Simulation summary

Compound, Symmetry, Case, Functional, Remark, Result, experiment
thallium arsenic selenide, "R3m, no. 160", -, hybrid DFT (HSE06), -, volume 31 Å³/atom, volume = 28.50 Å³/atom (diffraction)
SrTaNO2, P4mm, -, SevenNet-l3i5 (machine-learned potential), without LO-TO splitting, highest zone-center phonon frequency 698 cm-1, -
Cu4Pt, "I4/m, no. 87", -, DFT (r2SCAN), -, lowest optical phonon at the zone centre (negative if imaginary) 131.9 cm⁻¹, -
BaBiIO2, "I4mm, no. 107", "+2.25% shear, axes [100] and [001]", SevenNet-0 (machine-learned potential), -, energy relative to the unstrained cell -0.050 meV/atom; shear stress -0.023 GPa, -
pyrite-type lead dioxide, -, -, DFT-PBEsol, without LO-TO splitting, highest zone-center phonon frequency 535 cm-1, PbO2 (P42/mnm): highest zone-centre phonon = 653 cm⁻¹ (Raman)
Si5Sn, "P2/m, no. 10", -, PET-OMAD-S (machine-learned potential), -, volume 22 Å³/atom, -
Ge2HfPd2, "I4/mmm, no. 139", -, mBEEF, -, volume 16 Å³/atom, -
Fe4AsP, Imma, -, hybrid DFT (HSE06), not the ground state; doubtful: it relaxed to a cell whose proportions differ from the given one's by over 8%, formation energy -0.2 eV/atom, -
Ba2CdO3, "C2/c, no. 15", -, DFT-PBEsol, -, formation energy -2.1 eV/atom, -
LaScRhSi2, I-4m2, -, DFT (r2SCAN), -, "density of states within about 0.2 eV of the Fermi level 0.483 states/eV per atom; Drude plasma energy (mean over directions) 3.076 eV; Drude plasma energy (in the basal plane) 3.248 eV; Drude plasma energy (along c) 2.699 eV; resistivity times mean free path, ρλ (mean over directions) 19.27 10⁻¹⁶ Ω m²; resistivity times mean free path, ρλ (in the basal plane) 18.31 10⁻¹⁶ Ω m²", -
Ge2SiSn, "R3m, no. 160", "+3% biaxial strain parallel to (0001), zero out-of-plane strain", DFT-PBEsol, -, computed band gap 0.0 eV, -
gallium vanadate, "Cmcm, no. 63", -, PET-OMAD-S (machine-learned potential), -, shear modulus (Hill average) 57.57 GPa; Young's modulus (Hill average) 144.6 GPa; highest zone-centre vibration of the computed cell 941.8 cm⁻¹; Poisson's ratio (Hill average) 0.256; longitudinal speed of sound in a polycrystal 6.286 km/s; transverse speed of sound in a polycrystal 3.599 km/s, -
NbPtAl, F-43m, -, PET-MAD-S 1.6 (machine-learned potential), -, shear modulus (Hill average) 64.98 GPa; Young's modulus (Hill average) 172.0 GPa; elastic constant C11 233.0 GPa; elastic constant C12 127.1 GPa; elastic constant C44 74.50 GPa; Poisson's ratio (Hill average) 0.324, -
LiMgO4V, "Cmcm, no. 63", -, MS1, -, computed band gap 3.7 eV, "band gap = 3.43 eV (powder, UV-Vis diffuse reflectance)"
wurtzite boron phosphide, -, "uniaxially strained by +3% along [11-20], zero transverse strain", GW (G0W0@HSE06), -, computed smallest direct gap 3.561 eV, "BP (F-43m): smallest direct gap = 4.25 eV (film, photo- and electroreflectance)"
Ge3Pb4Si, "R3m, no. 160", -, DFT-PBEsol, -, formation energy 0.3 eV/atom, -
Ba4TeSeH4, Cmmm, -, DFT-PBEsol, doubtful, hole mass (harmonic mean over directions) 1.760 m_e, -
As2Te5, Fdd2, -, SCAN+rVV10, -, volume 39 Å³/atom, -
O8Rb2Se2Sr, "R-3m, no. 166", -, MACE-MPA-0 (machine-learned potential), -, volume 17 Å³/atom, -
SeTa3, "Pm-3n, no. 223", -, hybrid DFT (HSE06), -, density of states within about 0.4 eV of the Fermi level 0.398 states/eV per atom, -
HPbSeCl, C2/m, +3% biaxial strain in the (001) plane, DFT (LDA), -, "energy relative to the unstrained cell 3.700 meV/atom; mean in-plane stress, positive in tension 0.848 GPa", -
β-AuTi3, "Pm-3n, no. 223", -, r²SCAN+SOC, -, formation energy -0.4 eV/atom, -
F6PbW, "Fm-3m, no. 225", with the lattice vectors of CaWF6, DFT (r2SCAN), -, mean distance to the nearest neighbour 1.965 Å; mean distance from the Pb site to its 6 nearest neighbours 2.287 Å, -
LiNbO3-type magnesium titanate, -, -1.5% [0001] uniaxial strain, DFT (r2SCAN), -, volume 10 Å³/atom, unstrained MgTiO3 (R-3): volume = 10.25 Å³/atom (diffraction)